{"formula": "monoclinic InSe", "measured": "InSe (rhombohedral, R3m): density = 5.59 g/cm³", "xc": "PBE+D3(BJ)", "lattice parameter a [angstrom]": 11.89, "lattice parameter b [angstrom]": 4.141, "lattice parameter c [angstrom]": 4.504, "ρ [g/cm^3]": 6.210, "⟨dNN⟩ [angstrom]": 2.689, "∠(a, c) of the conventional cell [°]": 110.8}
{"formula": "Ti2BiLiO6", "sg": "R3", "xc": "GGA-PBEsol", "lattice parameter a [angstrom]": 5.364, "lattice parameter c [angstrom]": 13.60, "ρ [g/cm^3]": 5.993, "⟨dNN⟩ [angstrom]": 1.940}
{"formula": "Pt5InP", "sg": "P4/mmm", "measured": "a = 3.947, c = 6.974 Å (tetragonal 1-5-1 layered structure, 300 K, synchrotron powder XRD)", "xc": "GGA-PBE", "lattice parameter a [angstrom]": 3.995, "lattice parameter c [angstrom]": 7.077, "ρ [g/cm^3]": 16.48, "⟨dNN⟩ [angstrom]": 2.561, "min. In–1NN distance [angstrom]": 2.825, "distance from In to its farthest first-shell neighbor [angstrom]": 2.906}
{"formula": "SnAg3", "sg": "P-6m2", "case": "at 10 gigapascals", "measured": "SnAg3 (Cu3Ti type (oP8), Pmmn) at ambient pressure: density = 9.93 g/cm³", "xc": "DFT-LDA", "lattice parameter a [angstrom]": 2.922, "lattice parameter c [angstrom]": 9.044, "ρ [g/cm^3]": 10.99, "⟨dNN⟩ [angstrom]": 2.785, "min. Sn–1NN distance [angstrom]": 2.894, "distance from Sn to its farthest first-shell neighbor [angstrom]": 2.922}
{"formula": "Nb2TaN3", "sg": "Cmmm", "xc": "GGA-PBEsol", "lattice parameter a [angstrom]": 4.376, "lattice parameter b [angstrom]": 13.14, "lattice parameter c [angstrom]": 4.375, "ρ [g/cm^3]": 10.79, "⟨dNN⟩ [angstrom]": 2.173}
{"formula": "ZrBa2Te4", "sg": "I4/mmm", "case": "(001) in-plane biaxial strain of -1.6%", "xc": "GGA-PBEsol", "lattice parameter a [angstrom]": 5.416, "lattice parameter c [angstrom]": 17.48, "ρ [g/cm^3]": 5.676, "⟨dNN⟩ [angstrom]": 2.957, "min. Zr–1NN distance [angstrom]": 2.708, "distance from Zr to its farthest first-shell neighbor [angstrom]": 2.926}
{"formula": "rock-salt CsCl", "measured": "a = 7.1 Å (β (B1), above 730 K), density = 3.23 g/cm³ (halite type, high-temperature phase)", "xc": "GGA-PBEsol", "lattice parameter a [angstrom]": 6.889, "ρ [g/cm^3]": 3.420, "⟨dNN⟩ [angstrom]": 3.445, "min. Cs–1NN distance [angstrom]": 3.445, "distance from Cs to its farthest first-shell neighbor [angstrom]": 3.445}
{"formula": "ScBiSeTe2", "case": "atomically thin sheet, uniaxially strained by +4.8% along a shortest lattice vector", "xc": "GGA-PBEsol", "lattice parameter a [angstrom]": 4.278, "lattice parameter b [angstrom]": 7.114, "⟨dNN⟩ [angstrom]": 2.874, "z_max − z_min of the atomic positions [angstrom]": 6.907, "min. Te–1NN distance [angstrom]": 2.890, "distance from Te to its farthest first-shell neighbor [angstrom]": 2.980}
{"formula": "Al3GaIn2N6", "sg": "Cm", "case": "(001) in-plane biaxial strain of +0.75%", "xc": "GGA-PBE", "lattice parameter a [angstrom]": 12.21, "lattice parameter b [angstrom]": 3.298, "lattice parameter c [angstrom]": 7.762, "ρ [g/cm^3]": 5.104, "⟨dNN⟩ [angstrom]": 1.959, "min. In–1NN distance [angstrom]": 2.120}
{"formula": "AlGa2InSb4", "sg": "Pmm2", "case": "at 4 gigapascals", "xc": "r²SCAN", "lattice parameter a [angstrom]": 4.318, "lattice parameter b [angstrom]": 4.323, "lattice parameter c [angstrom]": 12.23, "ρ [g/cm^3]": 5.589, "⟨dNN⟩ [angstrom]": 2.629, "min. Ga–1NN distance [angstrom]": 2.608}
{"formula": "Al3In3N2As4", "sg": "P3m1", "case": "at 1.5 gigapascals", "xc": "GGA-PBEsol", "lattice parameter a [angstrom]": 3.827, "lattice parameter c [angstrom]": 19.35, "ρ [g/cm^3]": 5.095, "⟨dNN⟩ [angstrom]": 2.273, "min. Al–1NN distance [angstrom]": 1.875, "distance from Al to its farthest first-shell neighbor [angstrom]": 2.446}
{"formula": "Ga2Ca3O5Cl2", "sg": "I4/mmm", "case": "+2% [110] uniaxial strain", "xc": "PBE+D3(BJ)", "lattice parameter a [angstrom]": 3.864, "lattice parameter c [angstrom]": 22.93, "ρ [g/cm^3]": 3.984, "⟨dNN⟩ [angstrom]": 2.220, "min. Ca–1NN distance [angstrom]": 2.407, "distance from Ca to its farthest first-shell neighbor [angstrom]": 2.893}